First-principles data

r²SCAN run on SrMnRhO6 (space group P312) (remark: without LO-TO splitting) finished: highest phonon wavenumber at q = 0 (without LO–TO splitting) = 673 cm-1
r²SCAN+U run on Mn1 O4 Pt1 (space group I4_1md) (remark: has imaginary modes; without LO-TO splitting) finished: highest phonon wavenumber at q = 0 (without LO–TO splitting) = 807 cm-1
r²SCAN run on C3 N6 Sc2 (space group R-3c) (remark: without LO-TO splitting) finished: highest phonon wavenumber at q = 0 (without LO–TO splitting) = 2275 cm-1
r²SCAN run on As1 Cs1 F4 (space group P2_1) (remark: without LO-TO splitting) finished: highest phonon wavenumber at q = 0 (without LO–TO splitting) = 650 cm-1
r²SCAN run on InAl2SnS6 (space group C2/c) (remark: has imaginary modes; without LO-TO splitting) finished: highest phonon wavenumber at q = 0 (without LO–TO splitting) = 465 cm-1
r²SCAN+rVV10 run on WMoTeSe3 (space group P-6m2) (remark: without LO-TO splitting) finished: highest phonon wavenumber at q = 0 (without LO–TO splitting) = 349 cm-1
r²SCAN run on O3 W1 (space group P6_3cm) (remark: has imaginary modes; without LO-TO splitting) finished: highest phonon wavenumber at q = 0 (without LO–TO splitting) = 1055 cm-1
r²SCAN+rVV10 run on La3 P1 Se6 (space group Cmc2_1) (remark: without LO-TO splitting) finished: highest phonon wavenumber at q = 0 (without LO–TO splitting) = 340 cm-1
r²SCAN+U run on Co1 O6 Pb2 W1 (space group C2/m) (remark: without LO-TO splitting) finished: highest phonon wavenumber at q = 0 (without LO–TO splitting) = 813 cm-1
r²SCAN run on Ba1 F5 Pd1 (space group C2/c) (remark: without LO-TO splitting) finished: highest phonon wavenumber at q = 0 (without LO–TO splitting) = 576 cm-1
r²SCAN+U run on Cs1 Fe1 O7 P2 (space group P2_1/c) (remark: without LO-TO splitting) finished: highest phonon wavenumber at q = 0 (without LO–TO splitting) = 1235 cm-1
r²SCAN+rVV10 run on BaLa2MnSe5 (space group I4/mcm) (remark: without LO-TO splitting) finished: highest phonon wavenumber at q = 0 (without LO–TO splitting) = 279 cm-1
r²SCAN run on K1 La1 O3 Pd1 (space group C2/m) (remark: without LO-TO splitting) finished: highest phonon wavenumber at q = 0 (without LO–TO splitting) = 607 cm-1
r²SCAN run on Ba2 F2 Mn2 O1 Se2 (space group I4/mmm) (remark: without LO-TO splitting) finished: highest phonon wavenumber at q = 0 (without LO–TO splitting) = 358 cm-1
r²SCAN+U run on BaNd2NiO5 (space group Immm) (remark: without LO-TO splitting) finished: highest phonon wavenumber at q = 0 (without LO–TO splitting) = 696 cm-1
r²SCAN+U+rVV10 run on MnBr2·2H2O (space group C2/m) (remark: has imaginary modes; without LO-TO splitting) finished: highest phonon wavenumber at q = 0 (without LO–TO splitting) = 3597 cm-1
r²SCAN+rVV10 run on Ca5GeSe6 (space group C2/m) (remark: without LO-TO splitting) finished: highest phonon wavenumber at q = 0 (without LO–TO splitting) = 250 cm-1
r²SCAN run on La6 Nb1 O12 (space group R-3) (remark: without LO-TO splitting) finished: highest phonon wavenumber at q = 0 (without LO–TO splitting) = 675 cm-1
r²SCAN run on K2AlF5·H2O (space group Cmcm) (remark: without LO-TO splitting) finished: highest phonon wavenumber at q = 0 (without LO–TO splitting) = 3621 cm-1
r²SCAN+rVV10 run on Ba1 Mn1 Sr1 Te3 (space group Cmcm) (remark: without LO-TO splitting) finished: highest phonon wavenumber at q = 0 (without LO–TO splitting) = 200 cm-1
r²SCAN+rVV10 run on CuSO4 (space group P21/m) (remark: without LO-TO splitting) finished: highest phonon wavenumber at q = 0 (without LO–TO splitting) = 1213 cm-1; vs experiment: CuSO4 (Pnma): highest zone-centre phonon = 1195 cm⁻¹ (powder, Raman)
r²SCAN run on NaNpO2(CO3) (space group Pmn21) (remark: without LO-TO splitting) finished: highest phonon wavenumber at q = 0 (without LO–TO splitting) = 1508 cm-1
r²SCAN run on As1 Cu1 Sr1 (space group P6_3/mmc) (remark: without LO-TO splitting) finished: highest phonon wavenumber at q = 0 (without LO–TO splitting) = 199 cm-1
r²SCAN run on Ba1 Cu2 F6 (space group P2_1/m) (remark: without LO-TO splitting) finished: highest phonon wavenumber at q = 0 (without LO–TO splitting) = 492 cm-1